Computed values

Task: estimate the PET-OMat-S (machine-learned potential) result for Zr4InGeN2 (No. 187).
Answer: elastic constant C44 86.42 GPa, Poisson's ratio (Hill average) 0.278, longitudinal speed of sound in a polycrystal 5.655 km/s, transverse speed of sound in a polycrystal 3.135 km/s and elastic Debye temperature 405.8 K

Q: What does PET-OMAD-S (machine-learned potential) give for fluorite CaF2 (-1.5% axial strain in the [111] direction)?
A: The mean lattice thermal conductivity at 300 K is 9.405 W/(m K), the lattice thermal conductivity across the c axis at 300 K is 8.744 W/(m K), the lattice thermal conductivity along the c axis at 300 K is 10.72 W/(m K) and the mean lattice thermal conductivity at 300 K with a single isotope of each element is 9.452 W/(m K).
Experiment gives unstrained CaF2 (Fm-3m) a thermal conductivity of 10 W/(m K) (300 K), a thermal conductivity of 9.71 W/(m K) (298 K) and a thermal conductivity of 9.5 W/(m K) (298 K).

Q: What does DFT (r2SCAN) give for CuSbTe (No. 31)?
A: The calculated band gap is 0.0 eV.

Task: estimate the r²SCAN+rVV10 result for MoSnS2Se2 (No. 6).
Answer: volume 23 Å³/atom

Task: estimate the DFT (PBEsol) result for CaCuAl4Ge2 (No. 166) (lattice fixed to that of CaAuAl4Ge2).
Answer: density of states within about 0.2 eV of the Fermi level 0.218 states/eV per atom

Task: estimate the PBEsol+D3 result for SiSSe (No. 46) (+2% (010) biaxial strain) (remark: doubtful: it relaxed to a cell whose proportions differ from the given one's by over 8%).
Answer: lowest optical phonon at the zone centre (negative if imaginary) 69.25 cm⁻¹

Q: What does DFT (PBEsol) give for LaGaGe (No. 191)?
A: The lowest optical phonon at the zone centre (negative if imaginary) is 42.19 cm⁻¹, the resistivity from phonons at 300 K (in the basal plane) is 46.88 μΩ cm, the resistivity from phonons at 300 K (along c) is 70.59 μΩ cm, the electron-phonon coupling constant λ is 0.533 and the electrons' mean free path at 300 K is 5.675 nm.

Q: What does DFT-LDA give for In3PAs2 (Cmc21)?
A: The calculated band gap is 0.0 eV.
In experiments on In3PAs2 (alloy, F-43m), the band gap is 0.7 eV (0 K, transmission edge and photoluminescence).